Crystal & Space group & System & Method & Remark & Highest-frequency Γ mode without LO–TO splitting [cm⁻¹] & experimental value \\
\hline
CaSe & Fm-3m, cubic & at the lattice parameters of PbSe & SevenNet-l3i5 (machine-learned potential) & without LO-TO splitting & 113 & unstrained CaSe (Fm-3m): highest zone-centre phonon 168 cm⁻¹ (single crystal, infrared reflection) \\
FK & Fm-3m, cubic & uniaxial [111] strain of +1.5% & DFT-PBEsol & without LO-TO splitting & 182 & unstrained FK (Fm-3m): highest zone-centre phonon 185.8 cm⁻¹ \\
Cd2HgSe3 & I-4m2 & - & Stillinger-Weber (force field) & without LO-TO splitting & 252 & - \\
ScGa3C3 & P-6m2 & - & DFT (r2SCAN) & without LO-TO splitting & 609 & - \\
3C-CGe & - & uniaxial [111] strain of +3.6% & PET-OMAD-S (machine-learned potential) & without LO-TO splitting & 649 & - \\
rock-salt YAs & Fm-3m & - & CHGNet 0.3.0 (machine-learned potential) & without LO-TO splitting & 108 & - \\
Ag$_{2}$Na$_{2}$SeTe & P4mm, tetragonal & - & PET-OMat-S (machine-learned potential) & without LO-TO splitting & 154 & - \\
Ga$_{3}$InSSe$_{3}$ & P3m1, trigonal & uniaxial [0001] strain of +0.5% & PBE+D3(BJ) & without LO-TO splitting & 300 & - \\
CaTiO2Se & P3m1 & - & DFT-PBE & without LO-TO splitting & 598 & - \\
La$_{4}$N$_{2}$S$_{3}$ & Pnnm, orthorhombic & - & DFT-PBE & without LO-TO splitting & 502 & - \\
PdSnTh & F-43m, cubic & at the lattice parameters of ThNiSn & DFT (r2SCAN) & without LO-TO splitting & 163 & - \\
SnSi4C5 & P3m1 & - & MACE-MPA-0+D3(BJ) (machine-learned potential) & without LO-TO splitting & 847 & - \\
MoN$_{2}$Ti & P-6m2, hexagonal & at 4 gigapascals & DFT (r2SCAN) & without LO-TO splitting & 588 & - \\
N$_{2}$TaW & Pmm2, orthorhombic & - & DFT-PBE & without LO-TO splitting & 585 & - \\
Sc2InGaS6 & P-6m2 & - & MACE-MPA-0 (machine-learned potential) & without LO-TO splitting & 385 & - \\
Co2PtSi6 & P-3m1 & - & SevenNet-0 (machine-learned potential) & without LO-TO splitting & 411 & - \\
Co$_{2}$O$_{6}$PbZr & P4/mmm, tetragonal & - & SevenNet-0 (machine-learned potential) & without LO-TO splitting & 636 & - \\
HfRe$_{2}$ & P6$_{3}$/mmc, hexagonal & -0.75% (0001) biaxial strain & DFT (r2SCAN) & without LO-TO splitting & 256 & - \\
Al$_{2}$O$_{6}$PbTi & P4/mmm, tetragonal & - & MACE-MPA-0 (machine-learned potential) & without LO-TO splitting & 873 & - \\
Mg4 S1 Se1 Te2 & No. 6 & - & PET-OMat-S+D3(BJ) (machine-learned potential) & without LO-TO splitting & 342 & - \\
alpha-CsPbI3 & Pm-3m & at 4 GPa & PBE+D3(BJ) & without LO-TO splitting & 131 & - \\
α-CaF$_{2}$ & - & - & MACE-MPA-0 (machine-learned potential) & without LO-TO splitting & 288 & highest zone-centre phonon 323 cm⁻¹ (fluorite, single crystal, 300 K, Raman spectroscopy) \\
ordered Sn$_{0.75}$Si$_{0.25}$O$_{2}$ & C2, monoclinic & - & rigid-ion Morse (force field) & without LO-TO splitting & 844 & - \\
ordered Ga$_{0.5}$Al$_{0.5}$Sb & P3m1, trigonal & - & DFT-PBEsol & without LO-TO splitting & 316 & - \\